Relaxed structures from a DFT study of Pb on Si's site in Si3N4 (P63/m); neutral

They can include metastable forms, forms that only their symmetry keeps from distorting, and reference structures, such as a clean host or a free molecule. Many lattices were held, and may come from another functional.

A supercell with the defect (48 N, 1 Pb and 35 Si atoms), relaxed in r2SCAN:
84
Lattice="3.8027 -6.5864 5.8111 -7.6053 0 5.8111 -3.8027 -6.5864 -5.8111" pbc="T T T"
N -2.793 -8.754 -2.172
N -2.403 -4.577 -2.185
N -6.285 -6.44 -2.125
Si -4.019 -3.948 -2.082
N -1.164 -11.113 -1.012
Si -3.594 -9.279 -0.726
N -5.171 -8.562 -0.71
N -8.988 -6.812 -0.744
N -1.48 -6.742 -0.741
Si -6.208 -5.455 -0.703
Si -1.587 -5.022 -0.726
N -1.385 -1.951 -0.742
N -4.792 -4.462 -0.644
Pb -0.321 -10.475 0.73
N -7.603 -8.781 0.722
N -2.746 -8.796 0.73
N 0.034 -8.464 0.739
Si -6.014 -8.112 0.737
Si -8.978 -7.73 0.728
Si -1.434 -7.628 0.733
N -2.398 -4.568 0.74
N -3.802 -2.195 0.725
Si -2.212 -1.515 0.723
N -6.199 -6.393 0.75
Si -3.995 -3.913 0.765
Si -2.532 -12.085 2.239
Si -5.432 -11.665 2.164
N -3.853 -10.988 2.161
Si -3.599 -9.278 2.186
N -5.179 -8.561 2.187
N -8.982 -6.81 2.204
N -1.496 -6.744 2.206
Si -6.198 -5.444 2.193
Si 1.379 -5.407 2.165
Si -9.129 -5.086 2.205
Si -1.588 -5.025 2.198
N -7.554 -4.391 2.221
N -4.799 -4.432 2.192
N 0.005 -4.367 2.187
Si -7.383 -2.677 2.182
Si 0.212 -2.651 2.179
N -1.375 -1.955 2.182
N -1.16 -11.125 2.468
Si -7.819 -10.514 3.544
N -6.23 -11.211 3.628
N -2.794 -8.76 3.628
N -0.031 -8.818 3.622
Si -6.013 -8.112 3.648
Si 1.563 -8.138 3.602
Si -1.397 -7.742 3.624
N -6.194 -6.388 3.645
N 1.293 -6.432 3.566
N -2.427 -4.586 3.644
Si -4.011 -3.909 3.625
N -6.585 -2.161 3.63
N -3.804 -2.212 3.61
Si -2.218 -1.549 3.648
Si -5.172 -1.164 3.623
N -7.608 -8.799 3.667
Si -8.991 -7.745 3.652
N -3.756 -10.98 5.044
Si 1.272 -5.497 5.022
Si -5.331 -11.68 5.054
Si -3.583 -9.268 5.082
N -5.161 -8.552 5.091
N -1.417 -6.799 5.082
Si -6.217 -5.397 5.068
Si -1.625 -5.075 5.088
N -7.599 -4.364 5.09
N -4.829 -4.379 5.052
N -0.047 -4.401 5.092
Si -7.397 -2.646 5.081
N -6.024 -11.272 6.535
N -2.778 -8.772 6.536
Si -5.949 -8.006 6.533
Si -1.383 -7.75 6.532
N 1.387 -6.374 6.535
N -6.117 -6.302 6.517
N -2.463 -4.636 6.528
Si -4.025 -3.903 6.496
N -6.594 -2.143 6.537
N -4.827 -4.394 7.927
N -5.161 -8.549 7.978
N -1.408 -6.798 7.98

A supercell with the defect (120 N, 1 Pb and 89 Si atoms), relaxed in r2SCAN:
210
Lattice="0 -13.1728 0 -11.408 -6.5864 0 0 0 -14.5277" pbc="T T T"
N -9.827 -17.86 -13.801
N -6.582 -15.358 -13.801
N -3.803 -15.358 -13.801
N -11.368 -15.035 -13.801
Si -9.745 -14.577 -13.801
Si -5.19 -14.331 -13.801
N -2.416 -12.951 -13.801
N -9.903 -12.868 -13.801
N -6.277 -11.225 -13.801
Si -7.835 -10.479 -13.801
Pb -0.316 -10.462 -13.801
N -7.599 -8.772 -13.801
N -2.743 -8.796 -13.801
N -10.394 -8.729 -13.801
Si -6.01 -8.101 -13.801
Si -8.975 -7.727 -13.801
Si -1.433 -7.622 -13.801
N -6.182 -6.377 -13.801
N -2.408 -4.573 -13.801
Si -4.001 -3.902 -13.801
Si -2.212 -1.507 -13.801
N -8.963 -15.124 -12.353
N -3.861 -10.984 -12.355
N -5.171 -8.552 -12.353
N -4.792 -4.424 -12.351
Si -9.13 -18.263 -12.318
Si -7.385 -15.849 -12.343
N -5.223 -13.383 -12.348
Si -2.532 -12.075 -12.288
Si -10.017 -11.974 -12.336
Si -5.442 -11.663 -12.35
N -8.631 -10.947 -12.331
Si -3.596 -9.276 -12.343
Si -11.197 -9.233 -12.345
N -8.977 -6.81 -12.325
N -1.488 -6.742 -12.321
Si -6.192 -5.436 -12.343
Si -1.596 -5.021 -12.334
N -7.557 -4.39 -12.306
N 0 -4.364 -12.342
N -1.379 -1.948 -12.342
N -1.162 -11.107 -12.063
N -10.017 -17.788 -10.885
N -6.587 -15.346 -10.889
Si -9.824 -14.694 -10.907
Si -5.187 -14.33 -10.889
N -10.009 -12.963 -10.905
N -6.248 -11.216 -10.887
Si -7.816 -10.488 -10.88
N -10.389 -8.753 -10.887
N -7.591 -8.781 -10.873
N -2.795 -8.764 -10.893
N -0.014 -8.8 -10.908
Si -6.002 -8.107 -10.892
Si -8.974 -7.751 -10.88
Si -1.397 -7.74 -10.897
N -6.175 -6.386 -10.892
N -2.419 -4.581 -10.876
Si -4.017 -3.921 -10.887
N -3.821 -2.213 -10.895
Si -2.232 -1.548 -10.878
N -2.5 -13.021 -10.844
Si -0.213 -10.526 -10.797
N -8.987 -15.146 -9.45
Si -9.187 -18.246 -9.431
Si -7.399 -15.85 -9.443
N -5.224 -13.384 -9.437
Si -10.028 -12.024 -9.441
Si -2.437 -12.037 -9.419
Si -5.399 -11.661 -9.44
N -11.406 -10.982 -9.439
N -8.63 -10.999 -9.436
N -3.806 -10.983 -9.44
N -1.018 -11.035 -9.371
Si -11.198 -9.265 -9.439
Si -3.594 -9.268 -9.438
N -5.176 -8.566 -9.439
N -9.006 -6.797 -9.432
N -1.411 -6.797 -9.441
Si -6.221 -5.439 -9.439
Si -1.589 -5.068 -9.436
N -7.599 -4.396 -9.432
N -4.819 -4.424 -9.438
N -1.377 -1.981 -9.435
N -10.02 -17.79 -7.98
N -6.592 -15.353 -7.989
Si -9.816 -14.7 -7.992
Si -5.189 -14.335 -7.989
N -10 -12.976 -7.991
N -2.411 -12.986 -7.975
N -6.233 -11.209 -7.988
Si -7.817 -10.506 -7.986
Si -0.201 -10.512 -7.96
N -10.39 -8.766 -7.987
N -7.606 -8.791 -7.984
N -2.784 -8.768 -7.988
N 0.001 -8.793 -7.989
Si -6.014 -8.116 -7.988
Si -1.381 -7.75 -7.99
Si -8.985 -7.75 -7.985
N -6.194 -6.392 -7.989
N -2.427 -4.624 -7.986
Si -4.013 -3.922 -7.988
N -3.809 -2.206 -7.99
Si -2.217 -1.533 -7.985
Si -9.182 -18.248 -6.537
Si -7.396 -15.855 -6.538
N -8.981 -15.15 -6.537
N -5.218 -13.386 -6.537
Si -10.028 -12.027 -6.537
Si -2.427 -12.03 -6.537
Si -5.395 -11.661 -6.537
N -8.626 -11.008 -6.537
N -3.803 -10.984 -6.538
N -1.02 -11.015 -6.537
Si -11.199 -9.27 -6.537
Si -3.593 -9.268 -6.537
N -5.177 -8.565 -6.537
N -9.01 -6.799 -6.537
N -1.406 -6.801 -6.537
Si -6.219 -5.442 -6.537
Si -1.59 -5.077 -6.537
N -7.596 -4.399 -6.538
N -4.818 -4.423 -6.537
N 0.001 -4.4 -6.538
N -1.378 -1.985 -6.537
N -10.02 -17.79 -5.095
N -6.592 -15.353 -5.086
Si -9.816 -14.7 -5.083
Si -5.189 -14.335 -5.086
N -10 -12.976 -5.084
N -2.411 -12.986 -5.1
N -6.232 -11.209 -5.087
Si -7.817 -10.506 -5.089
Si -0.201 -10.512 -5.114
N -10.39 -8.766 -5.088
N -7.606 -8.791 -5.09
N -2.784 -8.768 -5.086
N 0.001 -8.793 -5.086
Si -6.014 -8.116 -5.086
Si -1.381 -7.75 -5.085
Si -8.985 -7.75 -5.089
N -6.194 -6.392 -5.086
N -2.427 -4.624 -5.089
Si -4.013 -3.922 -5.087
N -3.809 -2.206 -5.085
Si -2.217 -1.533 -5.09
Si -2.437 -12.037 -3.656
N -1.018 -11.035 -3.704
Si -9.187 -18.246 -3.644
Si -7.399 -15.85 -3.632
N -8.987 -15.146 -3.625
N -5.225 -13.384 -3.638
Si -10.028 -12.024 -3.634
Si -5.399 -11.661 -3.635
N -11.406 -10.982 -3.637
N -8.63 -10.999 -3.638
N -3.806 -10.983 -3.635
Si -11.198 -9.265 -3.636
Si -3.594 -9.268 -3.636
N -5.176 -8.565 -3.636
N -9.007 -6.796 -3.643
N -1.411 -6.797 -3.634
Si -6.221 -5.439 -3.636
Si -1.589 -5.068 -3.639
N -7.599 -4.396 -3.643
N -4.819 -4.424 -3.637
N -1.377 -1.981 -3.64
Si -0.213 -10.526 -2.278
N -10.017 -17.788 -2.19
N -6.587 -15.346 -2.186
Si -9.824 -14.694 -2.168
Si -5.187 -14.33 -2.186
N -10.009 -12.963 -2.17
N -2.501 -13.021 -2.231
N -6.248 -11.216 -2.188
Si -7.816 -10.488 -2.195
N -10.389 -8.754 -2.188
N -7.591 -8.781 -2.201
N -2.795 -8.764 -2.182
N -0.014 -8.8 -2.167
Si -6.002 -8.107 -2.183
Si -8.974 -7.751 -2.195
Si -1.397 -7.74 -2.178
N -6.175 -6.386 -2.183
N -2.419 -4.581 -2.199
Si -4.017 -3.921 -2.188
N -3.821 -2.213 -2.18
Si -2.232 -1.548 -2.197
N -1.162 -11.107 -1.012
Si -9.13 -18.263 -0.757
Si -2.532 -12.075 -0.787
N -8.978 -6.81 -0.75
N -1.488 -6.742 -0.754
N -7.557 -4.39 -0.77
Si -7.385 -15.849 -0.732
N -8.963 -15.124 -0.722
N -5.223 -13.383 -0.727
Si -10.017 -11.974 -0.739
Si -5.442 -11.663 -0.725
N -3.861 -10.984 -0.72
N -8.631 -10.947 -0.744
Si -3.596 -9.276 -0.732
Si -11.197 -9.233 -0.73
N -5.17 -8.552 -0.722
Si -6.192 -5.436 -0.732
Si -1.596 -5.021 -0.741
N -4.792 -4.424 -0.724
N 0 -4.364 -0.732
N -1.379 -1.948 -0.733

A supercell with the defect (48 N, 1 Pb and 35 Si atoms), relaxed in HSE06:
84
Lattice="3.7991 -6.5802 5.8041 -7.5982 0 5.8041 -3.7991 -6.5802 -5.8041" pbc="T T T"
N -2.79 -8.75 -2.17
N -2.405 -4.579 -2.184
N -6.277 -6.44 -2.125
Si -4.019 -3.949 -2.082
N -1.164 -11.1 -1.002
Si -3.589 -9.276 -0.726
N -5.166 -8.56 -0.71
N -8.979 -6.81 -0.744
N -1.475 -6.742 -0.74
Si -6.205 -5.457 -0.704
Si -1.588 -5.022 -0.726
N -1.383 -1.956 -0.741
N -4.791 -4.463 -0.646
Pb -0.318 -10.475 0.729
N -7.597 -8.779 0.72
N -2.745 -8.791 0.729
N 0.031 -8.475 0.737
Si -6.009 -8.112 0.735
Si -8.969 -7.728 0.726
Si -1.429 -7.628 0.732
N -6.195 -6.395 0.748
N -2.398 -4.57 0.738
N -3.799 -2.199 0.724
Si -2.21 -1.522 0.722
Si -3.995 -3.914 0.763
Si -2.531 -12.078 2.235
Si -5.428 -11.658 2.162
N -3.85 -10.982 2.158
Si -3.594 -9.275 2.183
N -5.174 -8.559 2.184
N -8.974 -6.809 2.2
N -1.49 -6.743 2.202
Si -6.195 -5.446 2.19
Si 1.375 -5.41 2.162
Si -9.121 -5.086 2.202
Si -1.588 -5.025 2.194
N -7.549 -4.392 2.217
N -4.798 -4.434 2.188
N 0.004 -4.368 2.184
Si -7.376 -2.679 2.179
Si 0.213 -2.655 2.176
N -1.373 -1.96 2.178
N -1.161 -11.112 2.455
Si -7.816 -10.509 3.541
N -6.228 -11.207 3.624
N -2.791 -8.755 3.624
N -0.031 -8.815 3.618
Si -6.008 -8.112 3.642
Si 1.561 -8.138 3.598
Si -8.981 -7.743 3.647
Si -1.393 -7.739 3.619
N -6.19 -6.389 3.64
N 1.294 -6.433 3.563
N -2.427 -4.588 3.638
Si -4.01 -3.911 3.62
N -6.578 -2.163 3.625
N -3.801 -2.215 3.605
Si -2.216 -1.556 3.643
Si -5.166 -1.167 3.617
N -7.602 -8.797 3.661
Si -5.327 -11.673 5.047
N -3.754 -10.975 5.037
Si 1.27 -5.498 5.017
N -4.827 -4.382 5.046
Si -3.579 -9.264 5.076
N -5.157 -8.551 5.085
N -1.414 -6.796 5.075
Si -6.215 -5.399 5.061
Si -1.624 -5.073 5.081
N -7.594 -4.366 5.082
N -0.048 -4.401 5.086
Si -7.389 -2.65 5.074
N -6.027 -11.269 6.527
N -2.775 -8.767 6.528
Si -5.948 -8.008 6.525
Si -1.381 -7.746 6.523
N 1.386 -6.375 6.527
N -6.116 -6.305 6.509
N -2.462 -4.636 6.52
Si -4.024 -3.905 6.489
N -6.587 -2.147 6.528
N -4.825 -4.397 7.918
N -5.157 -8.548 7.968
N -1.406 -6.795 7.97

A supercell with the defect (48 N, 1 Pb and 35 Si atoms), relaxed in PBEsol:
84
Lattice="3.8129 -6.6042 5.8211 -7.6259 0 5.8211 -3.8129 -6.6042 -5.8211" pbc="T T T"
N -2.79 -8.78 -2.176
N -2.416 -4.582 -2.19
N -6.31 -6.476 -2.129
Si -4.042 -3.964 -2.087
N -1.179 -11.154 -1.012
Si -3.591 -9.313 -0.728
N -5.177 -8.599 -0.711
N -9.011 -6.823 -0.745
N -1.481 -6.755 -0.743
Si -6.235 -5.485 -0.706
Si -1.596 -5.028 -0.727
N -1.381 -1.97 -0.744
N -4.816 -4.485 -0.646
Pb -0.341 -10.509 0.731
N -7.626 -8.81 0.722
N -2.743 -8.824 0.731
N 0.035 -8.5 0.741
Si -6.028 -8.151 0.738
Si -8.996 -7.745 0.729
Si -1.431 -7.647 0.734
N -2.411 -4.576 0.741
N -3.812 -2.208 0.725
Si -2.213 -1.539 0.724
N -6.224 -6.427 0.751
Si -4.019 -3.927 0.766
Si -2.552 -12.136 2.24
Si -5.453 -11.689 2.167
N -3.865 -11.021 2.161
Si -3.597 -9.311 2.19
N -5.186 -8.597 2.19
N -9.005 -6.822 2.207
N -1.497 -6.758 2.208
Si -6.225 -5.475 2.197
Si 1.374 -5.438 2.17
Si -9.16 -5.091 2.209
Si -1.597 -5.032 2.201
N -4.824 -4.454 2.195
N -7.576 -4.408 2.225
N 0.005 -4.384 2.193
Si -7.39 -2.691 2.186
Si 0.226 -2.666 2.183
N -1.371 -1.975 2.185
N -1.174 -11.169 2.469
N -6.255 -11.236 3.634
Si -7.852 -10.545 3.551
N -2.79 -8.786 3.634
N -0.032 -8.85 3.627
Si 1.571 -8.181 3.608
Si -1.39 -7.759 3.629
N 1.287 -6.469 3.571
N -2.441 -4.594 3.649
Si -4.036 -3.924 3.63
N -6.59 -2.169 3.636
N -3.815 -2.223 3.615
Si -5.177 -1.161 3.629
N -7.63 -8.828 3.675
Si -6.026 -8.152 3.653
Si -9.007 -7.761 3.658
N -6.218 -6.422 3.651
Si -2.219 -1.573 3.654
N -3.766 -11.015 5.049
Si 1.263 -5.532 5.032
Si -5.352 -11.702 5.062
Si -3.58 -9.299 5.09
N -5.167 -8.589 5.099
N -1.414 -6.811 5.089
Si -6.244 -5.428 5.076
Si -1.635 -5.083 5.096
N -7.62 -4.381 5.099
N -4.856 -4.399 5.06
N -0.049 -4.418 5.102
Si -7.404 -2.66 5.089
N -6.053 -11.287 6.546
N -2.774 -8.798 6.547
Si -5.96 -8.048 6.544
Si -1.378 -7.766 6.542
N 1.384 -6.41 6.546
N -6.138 -6.337 6.529
N -2.48 -4.646 6.538
Si -4.051 -3.916 6.507
N -6.601 -2.152 6.547
N -4.853 -4.413 7.941
N -5.166 -8.585 7.992
N -1.405 -6.81 7.993
